DFT results

## monoclinic lutetium sesquioxide
PW91 results
mean atomic volume: 13 Å3/atom
measured: Lu2O3 (I213): volume 13.94 Å³/atom (diffraction)

## orthorhombic MoW2Si6 in C222, (100) plane strained biaxially by +0.5%
PET-OMAD-S (machine-learned potential) results
mean atomic volume: 13 Å3/atom

## CoTiO3 in R-3, -3% biaxial strain in the (10-10) plane
rigid-ion Morse (force field) results
mean atomic volume: 10 Å3/atom
measured: unstrained CoTiO3 (R-3): volume 10.27 Å³/atom (diffraction)

## tetragonal GaCaLiP2 in I-4m2
PET-OMat-S (machine-learned potential) results
mean atomic volume: 19 Å3/atom

## tetragonal Al4Ba in I4/mmm, +1.5% strain applied along the [001] axis
DFT-PBEsol results
mean atomic volume: 23 Å3/atom

## hexagonal manganese bismuthide in P63/mmc, 3 GPa
MACE-MPA-0 (machine-learned potential) results
mean atomic volume: 22 Å3/atom
measured: MnBi (P63/mmc) at ambient pressure: volume 24.50 Å³/atom (diffraction)

## SbTe4 in P4/mcc
optB88-vdW results
mean atomic volume: 35 Å3/atom

## Sc2Te3 in C2/c, +1% biaxial strain in the (001) plane
DFT-PBEsol results
mean atomic volume: 25 Å3/atom
measured: unstrained Sc2Te3 (Fddd): volume 29.41 Å³/atom (298 K, diffraction)

## cubic Ti2SrPbO6 in Fm-3m, +1% strain applied along the [001] axis
DFT-PBEsol results
mean atomic volume: 12 Å3/atom

## NaCl-type cadmium(II) telluride
DFT-PBEsol results
mean atomic volume: 27 Å3/atom
measured: CdTe (F-43m): volume 34.01 Å³/atom (diffraction)

## monoclinic NiMnB2P2 in Pm, (010) plane strained biaxially by -2.4%
DFT-PBEsol results
mean atomic volume: 10 Å3/atom

## rhombohedral NbTa5N6 in R3, 12 GPa
DFT-PBEsol results
mean atomic volume: 12 Å3/atom